Computed values

Within r2SCAN, Cu1 Mg5 Pt4 in P4/mmm is found to have a bulk elastic modulus of 120 GPa.

Al1 Sr4 Zn3 in Pmm2 was studied in r2SCAN, where its bulk elastic modulus equals 28 GPa.

Mg1 Rh3 Si7 in R-3c was studied in r2SCAN, where its bulk elastic modulus equals 160 GPa.

Within r²SCAN+rVV10, Mn1 Te2 Y6 in P-62m is found to have a bulk elastic modulus of 57 GPa.

Cu3 Rh4 in I4/mmm was studied in r2SCAN, where its bulk elastic modulus equals 214 GPa.

Within r2SCAN, F1 O1 Sm1 in Pnma is found to have a bulk elastic modulus of 137 GPa.

Ca2 Ga3 In1 Pt4 in P-4m2 was studied in r2SCAN, where its bulk elastic modulus equals 114 GPa.

Within r2SCAN, PtVO4 in I41md is found to have a bulk elastic modulus of 262 GPa.

Al1 Ni4 U1 in F-43m was studied in r2SCAN, where its bulk elastic modulus equals 174 GPa.

Within r2SCAN, scheelite-type LuVO4 in I4_1/a is found to have a bulk elastic modulus of 166 GPa. Experiment gives LuVO4 (I41/amd) a bulk modulus of 147 GPa (powder, high-pressure X-ray diffraction in methanol-ethanol).

Within r2SCAN, Ag2 Au2 Cu3 in C2/m is found to have a bulk elastic modulus of 135 GPa.

Within r2SCAN, TiRh5P in P4/mmm is found to have a bulk elastic modulus of 248 GPa.

Within r2SCAN, Al1 Si3 Sr3 in C2/m is found to have a bulk elastic modulus of 44 GPa.

Within r2SCAN, Cu1 In1 S8 V4 in I-4m2 is found to have a bulk elastic modulus of 93 GPa.

C30H18O6 in P-1 was studied in r²SCAN+rVV10, where its bulk elastic modulus equals 12 GPa.

Within r2SCAN, Cu1 Ge2 Mg3 Sc3 in P-62m is found to have a bulk elastic modulus of 79 GPa.

As3 Cu2 Ge2 P1 in C2 was studied in r2SCAN, where its bulk elastic modulus equals 79 GPa.

C2H8MnN10 in P2_1 was studied in r²SCAN+rVV10, where its bulk elastic modulus equals 23 GPa.

Within r2SCAN, B2 C1 Rh2 Th1 in I4/mmm is found to have a bulk elastic modulus of 230 GPa.

Within r2SCAN, Ca1 Sr1 Zn3 in Cmcm is found to have a bulk elastic modulus of 37 GPa.

Ge1 O2 in C2 was studied in r2SCAN, where its bulk elastic modulus equals 29 GPa. As measured, Ge1 O2 (rutile, P42/mnm) has a bulk modulus of 258 GPa (K' assumed 7).

Within r2SCAN, Cr1 Fe1 Ga2 Rh4 in P4/mmm is found to have a bulk elastic modulus of 215 GPa.

Ni3 Si2 Y1 in P6/mmm was studied in r2SCAN, where its bulk elastic modulus equals 165 GPa.

Ca1 Sb2 Sr2 in P-3m1 was studied in r²SCAN+rVV10, where its bulk elastic modulus equals 34 GPa.